Q: What does DFT (PBE) give for hexagonal Mo-Ru compound MoRu (space group No. 187)?
A: The density of states within about 0.2 eV of the Fermi level is 0.905 states/eV per atom and the mean Fermi velocity is 5.024 10⁵ m/s.

Q: What does DFT (r2SCAN) give for a sheet of TaWSe4?
A: The density of states within about 0.2 eV of the Fermi level is 0.485 states/eV per atom.

Q: What does WC give for CoNi3Si4 (space group Pm) (at 8 GPa)?
A: The density of states within about 0.2 eV of the Fermi level is 0.285 states/eV per atom.

Task: estimate the DFT (PBEsol) result for trigonal Nb2TiO6 (niobium titanium oxide) (space group No. 164) (remark: doubtful).
Answer: density of states within about 0.2 eV of the Fermi level 0.958 states/eV per atom and spin polarisation near the Fermi level 4.12 %

Task: estimate the DFT (PBE) result for trigonal ordered Ge0.5Sn0.5TaC (space group No. 156) (-1% biaxial strain parallel to (0001)).
Answer: density of states within about 0.2 eV of the Fermi level 0.490 states/eV per atom, energy relative to the unstrained cell 2.309 meV/atom and mean in-plane stress, positive in tension -2.280 GPa

Task: estimate the LDA+SOC result for rock-salt NbC.
Answer: density of states within about 0.2 eV of the Fermi level 0.370 states/eV per atom and mean Fermi velocity 7.932 10⁵ m/s

Q: What does DFT (LDA) give for orthorhombic ordered Ga0.4Al0.6 (space group No. 71)?
A: The density of states within about 0.2 eV of the Fermi level is 0.382 states/eV per atom.

Task: estimate the DFT (r2SCAN) result for rhombohedral HfTiCN (space group No. 160) (fixed TiTaCN cell).
Answer: density of states within about 0.2 eV of the Fermi level 0.273 states/eV per atom and mean Fermi velocity 7.218 10⁵ m/s

Q: What does DFT (PBEsol) give for rhombohedral ordered Ge0.125Si0.875 (space group No. 146)?
A: The density of states within about 0.2 eV of the Fermi level is 0.126 states/eV per atom.

Q: What does DFT (PBEsol) give for cubic ScCaSrGeO6 (space group No. 216)?
A: The density of states within about 0.2 eV of the Fermi level is 0.464 states/eV per atom.

Q: What does DFT (PBE) give for Ge3C (space group C2/m)?
A: The density of states within about 0.2 eV of the Fermi level is 0.075 states/eV per atom.

Task: estimate the PBE+D3(BJ) result for Li4MgPbO4 (space group C2/m).
Answer: density of states within about 0.2 eV of the Fermi level 0.126 states/eV per atom

Task: estimate the DFT (PBE) result for TiN (space group Fm-3m) (on the lattice of ScN).
Answer: density of states within about 0.2 eV of the Fermi level 0.559 states/eV per atom and mean Fermi velocity 5.646 10⁵ m/s

Q: What does DFT (LDA) give for cubic AlCNi3 (space group No. 221)?
A: The density of states within about 0.2 eV of the Fermi level is 0.395 states/eV per atom, the shear modulus (Hill average) is 88.55 GPa, the Young's modulus (Hill average) is 237.4 GPa, the elastic constant C11 is 462.8 GPa, the elastic constant C12 is 140.6 GPa and the elastic constant C44 is 57.93 GPa.

Task: estimate the optB86b-vdW result for rhombohedral ordered Zr0.5Ti0.5NbN2 (space group No. 160) (-2% biaxial strain parallel to (0001)).
Answer: density of states within about 0.2 eV of the Fermi level 0.438 states/eV per atom

Task: estimate the PW91 result for tetragonal Mg4CuO5 (magnesium copper oxide) (space group No. 139).
Answer: density of states within about 0.2 eV of the Fermi level 0.301 states/eV per atom

Task: estimate the DFT (PBE) result for NbMoPt2 (space group Pm) (+2% biaxial strain in the (001) plane).
Answer: density of states within about 0.2 eV of the Fermi level 0.911 states/eV per atom

Task: estimate the PBE+rVV10L result for rhombohedral HfSiCSn (space group No. 160).
Answer: density of states within about 0.2 eV of the Fermi level 0.533 states/eV per atom and mean Fermi velocity 3.662 10⁵ m/s

Q: What does DFT (r2SCAN) give for orthorhombic Nb-Re compound NbRe (space group No. 65)?
A: The density of states within about 0.2 eV of the Fermi level is 0.526 states/eV per atom and the mean Fermi velocity is 7.374 10⁵ m/s.

Task: estimate the DFT (PBEsol) result for ScTaIn2As2 (space group F222) (+1.5% biaxial strain in the (001) plane).
Answer: density of states within about 0.2 eV of the Fermi level 0.484 states/eV per atom, energy relative to the unstrained cell 5.035 meV/atom and mean in-plane stress, positive in tension 2.881 GPa

Q: What does DFT (LDA) give for tetragonal ordered W0.5Mo0.5Ge0.5Si1.5 (space group No. 99) ((001) in-plane biaxial strain of +2%, no out-of-plane cell relaxation)?
A: The density of states within about 0.2 eV of the Fermi level is 0.118 states/eV per atom, the energy relative to the unstrained cell is 17.28 meV/atom and the mean in-plane stress, positive in tension is 9.825 GPa.

Q: What does DFT (PBE) give for tetragonal CsMn2P2 (cesium manganese phosphide) (space group No. 139) ((110) in-plane biaxial strain of -2.25%, no out-of-plane cell relaxation)?
A: The density of states within about 0.2 eV of the Fermi level is 0.640 states/eV per atom, the spin polarisation near the Fermi level is -65.39 %, the largest spin moment on one atom is 1.865 μB, the energy relative to the unstrained cell is 9.255 meV/atom and the mean in-plane stress, positive in tension is -3.130 GPa.
Measurements on unstrained CsMn2P2 (I4/mmm) find an ordered moment of 2.94 μB (for Mn, 3.5 K, neutron powder diffraction).

Q: What does optB88-vdW give for trigonal HfTe2 (hafnium telluride) (space group No. 164)?
A: The density of states within about 0.2 eV of the Fermi level is 0.195 states/eV per atom, the mean Fermi velocity is 3.745 10⁵ m/s, the shear modulus (Hill average) is 18.20 GPa, the Young's modulus (Hill average) is 44.40 GPa, the elastic constant C11 is 76.46 GPa and the elastic constant C12 is 15.87 GPa.

Q: What does DFT (PBE) give for AgAl (space group P-6m2)?
A: The density of states within about 0.2 eV of the Fermi level is 0.241 states/eV per atom and the mean Fermi velocity is 9.911 10⁵ m/s.

Q: What does RPBE give for rhombohedral Sc-Ag-Al compound Sc2Ag5Al (space group No. 166) (-2% [11-20] uniaxial strain)?
A: The density of states within about 0.2 eV of the Fermi level is 0.612 states/eV per atom.

Task: estimate the optB88-vdW result for T′-phase CuLa2O4 (under +2.25% shear between [100] and [001]) (remark: doubtful).
Answer: density of states within about 0.2 eV of the Fermi level 0.167 states/eV per atom

Q: What does DFT (r2SCAN) give for Ga2In3N4As (space group Imm2)?
A: The density of states within about 0.2 eV of the Fermi level is 0.122 states/eV per atom.

Task: estimate the optB88-vdW result for antiperovskite InLa3N ((001) in-plane biaxial strain of -3%, no out-of-plane cell relaxation).
Answer: density of states within about 0.2 eV of the Fermi level 0.473 states/eV per atom, energy relative to the unstrained cell 27.88 meV/atom and mean in-plane stress, positive in tension -5.843 GPa

Q: What does DFT (PBE) give for trigonal Ga-Al compound GaAl2 (space group No. 164) (+1.5% [0001] uniaxial strain)?
A: The density of states within about 0.2 eV of the Fermi level is 0.385 states/eV per atom, the mean Fermi velocity is 14.46 10⁵ m/s, the energy relative to the unstrained cell is 1.449 meV/atom and the uniaxial stress, positive in tension is 1.887 GPa.

Q: What does WC give for monoclinic TiTaVSi6 (titanium tantalum vanadium silicide) (space group No. 3)?
A: The density of states within about 0.2 eV of the Fermi level is 0.299 states/eV per atom.

Task: estimate the DFT (r2SCAN) result for tetragonal Nb-Ga compound NbGa3 (space group No. 139).
Answer: density of states within about 0.2 eV of the Fermi level 0.131 states/eV per atom

Q: What does PW91 give for tetragonal ordered CuCd0.5Zn0.5O2 (space group No. 123)?
A: The density of states within about 0.2 eV of the Fermi level is 0.490 states/eV per atom.